GFN1-xTB (tight binding) predicts that trigonal Sn4PbGe3 in P3m1 has a min. optical phonon freq. at Γ (imag. as negative) of 16.28 cm-1. PET-MAD-S 1.6 (machine-learned potential) gives hexagonal TiNbAlC in P-6m2 (+1% biaxial strain in the (0001) plane, other dimensions held) a total energy per atom referenced to zero strain of 3.265 meV/atom and a mean in-plane normal stress in the tension-positive convention of 3.628 GPa. r2SCAN meta-GGA gives monoclinic ordered Mg0.5Zn0.5O in Cm (+2.4% uniaxial strain along [010]) a m_e* of 0.29 mₑ. r2SCAN+rVV10 gives CdI2-type magnesium iodide (+1.6% biaxial strain in the (0001) plane) a mean atomic volume of 35.1 A^3/atom. In the lab, unstrained MgI2 (P-3m1) shows a volume of 34.18 Å³/atom (150 K, diffraction). GGA-PBEsol gives rhombohedral LiFe6SnGe3 in R3m (-0.8% biaxial strain in the (0001) plane) a lattice strain perpendicular to the (0001) planes of 0.589 %. GGA-PBEsol gives trigonal SnZnSeTe in P3m1 a theoretical density of 5.202 g cm⁻³, an average nearest-neighbour interatomic distance of 2.642 angstrom, a lattice parameter a of 4.045 angstrom, a lattice parameter c of 8.801 angstrom and a Sn-site bond length averaged over the 4 nearest neighbours of 3.091 angstrom. r2SCAN meta-GGA gives monoclinic Li5V2Fe5O12 in C2 a net magnetization of 0.37 Bohr magnetons per atom. GGA-PBE gives trigonal Ga5AlP3Sb3 in P3m1 a lattice parameter a of 4.132 angstrom, a lattice parameter c of 20.49 angstrom, a theoretical density of 4.571 g cm⁻³ and an average nearest-neighbour interatomic distance of 2.481 angstrom. PBE+U gives PbFeCO4 in Cmce a largest local magnetic moment (spin contribution) of 3.750 μ_B. GGA-PBE predicts that tetragonal LaLuAl2O6 in I-42m (+1.5% biaxial strain in the (001) plane) has a lattice strain perpendicular to the (001) planes of -1.068 %. rev-vdW-DF2 gives trigonal GeBi4Te7 in P-3m1 (+3.6% uniaxial strain along [11-20], other dimensions held) a computed bandgap of 0.30 eV. Experimentally, unstrained GeBi4Te7 (P-3m1) has a band gap of 0.21 eV (electrical resistivity). PET-OMat-S (machine-learned potential) gives NiRu in P4/mmm (remark: without LO-TO splitting) a maximum zone-center phonon frequency (no LO-TO splitting) of 231 cm-1. MACE-MPA-0 (machine-learned potential) gives CdZnGe4O10 in Amm2 a min. optical phonon freq. at Γ (imag. as negative) of 75.31 cm-1. GFN1-xTB (tight binding) gives TaSi3Ge4 in P-4m2 an elastic constant C33 of 128.0 GPa and an elastic constant C44 of 7.55 GPa. PET-MAD-S 1.6 (machine-learned potential) predicts that In4AlGa3N7As in Pm has a min. optical phonon freq. at Γ (imag. as negative) of 73.79 cm-1. r2SCAN meta-GGA gives cubic Ac2ZnSn in Fm-3m (-0.5% biaxial strain in the (001) plane) a density of states within about 0.2 eV of the Fermi energy of 0.776 states/eV per atom, an average Fermi velocity of 4.033 10⁵ m/s, a total energy per atom referenced to zero strain of 0.237 meV/atom and a mean in-plane normal stress in the tension-positive convention of -0.244 GPa. GGA-PBE predicts that monoclinic In6P3AsSb2 in Pm (remark: doubtful: it includes the strain energy of another functional's geometry) has a formation energy from the elements of -0.17 eV/atom. PET-OMat-S (machine-learned potential) predicts that B2 AuMn (remark: not the ground state) has a longitudinal wave velocity of the polycrystalline aggregate of 3.346 km s⁻¹, a polycrystalline shear wave velocity of 1.480 km s⁻¹ and an elastic Debye temperature θ_D of 195.1 K. SevenNet-0 (machine-learned potential) gives trigonal Sn3Se2Te in P-3m1 (-1.5% biaxial strain in the (0001) plane) a mean atomic volume of 29.0 A^3/atom. MACE-MPA-0 (machine-learned potential) predicts that cubic Sr2HfPbO6 in Fm-3m has a mean atomic volume of 14.9 A^3/atom. r2SCAN+D3(BJ) gives monoclinic Pt3Se2Te4 in C2/m (C2/m order with 39% unlike pairs) a density of states within about 0.2 eV of the Fermi energy of 0.307 states/eV per atom and a ΔE vs. Cm order of 11.13 meV/atom. GGA-PBE predicts that L12 Ni3Pd in Pm-3m (spins ferromagnetic) has a formation energy from the elements of 0.03 eV/atom. GGA-PBE gives rhombohedral InGaS3 in R3c a min. optical phonon freq. at Γ (imag. as negative) of 54.20 cm-1. r2SCAN+rVV10 predicts that an atomically thin sheet of GeSb2Se4 (remark: doubtful) has a valence band maximum below the vacuum level of 4.94 eV.